Task: estimate the rev-vdW-DF2 result for As2B3GaN2 in Pmm2 (pressurized to 8 GPa).
Answer: lattice parameter a 3.164 Å, b-axis lattice constant 5.660 Å, lattice constant c 5.460 Å, D_calc 4.755 g/cc, mean nearest-neighbor separation 1.622 Å and minimum distance from Ga to its nearest neighbors 1.803 Å

Q: What does DFT (LDA) give for HfS2Se6Sn3 in P3m1?
A: The V/N is 24 Å³ per atom.

Q: What does SevenNet-l3i5 (machine-learned potential) give for Cr2In in I4/mmm?
A: The formation enthalpy is 0.2 eV per atom.

Task: estimate the HSE06@PBE result for CdHgS4Zn2 in P3m1.
Answer: computed direct band gap 1.811 eV

Q: What does DFT (LDA) give for AlBiO3 in R32?
A: The computed E_gap is 1.2 eV.

Q: What does LAK give for Sb2SnTe4 in I-4m2 (remark: doubtful: it includes the strain energy of another functional's geometry)?
A: The formation enthalpy is 0.0 eV per atom.
In the lab, Sb2SnTe4 (R-3m) shows a formation enthalpy of -143.6 kJ/mol (298 K, EMF measurements).

Task: estimate the DFT-PBEsol result for NaTl-type LiZn.
Answer: V/N 14 Å³ per atom
In experiments on it, the volume is 15.14 Å³/atom (diffraction).

Q: What does DFT-PBE give for CGeSnZr in P3m1?
A: The density of states within about 0.2 eV of the Fermi energy is 0.528 states/eV per atom and the average Fermi velocity is 3.567 10⁵ m/s.

Task: estimate the r2SCAN+rVV10 result for BeZn2 in Amm2 (under biaxial strain of +1% in the (100) plane).
Answer: density of states within about 0.2 eV of the Fermi energy 0.191 states/eV per atom

Q: What does DFT-PBEsol give for Cd3Nb in Pm-3m?
A: The stiffness matrix element C44 is 72.60 GPa, the Hill-averaged Poisson ratio is 0.287, the polycrystalline longitudinal elastic wave velocity vl is 4.463 km/s, the polycrystalline shear wave velocity is 2.438 km/s and the Debye temperature from elastic constants is 303.5 K.

Task: estimate the DFT (LDA) result for Ge5Sn in P3m1 (remark: doubtful).
Answer: density of states within about 0.2 eV of the Fermi energy 0.063 states/eV per atom

Q: What does SevenNet-0 (machine-learned potential) give for ClI2Na3 in P-3m1 (under biaxial strain of -1.5% in the (0001) plane)?
A: The V/N is 30 Å³ per atom.

Task: estimate the DFT (LDA) result for GeMoSi3Ti3 in Pm (uniaxial strain ∥ [100]: -1%).
Answer: density of states within about 0.2 eV of the Fermi energy 0.588 states/eV per atom

Q: What does MACE-MPA-0 (machine-learned potential) give for NbO4Zr in P-4m2?
A: The formation enthalpy is -3.0 eV per atom.

Q: What does WC give for a two-dimensional crystal of Nb2SSe7Ta2?
A: The density of states within about 0.2 eV of the Fermi energy is 0.580 states/eV per atom.

Q: What does PET-OMat-S (machine-learned potential) give for Hg2MgSeTe2 in Imm2?
A: The bulk modulus B is 36 GPa.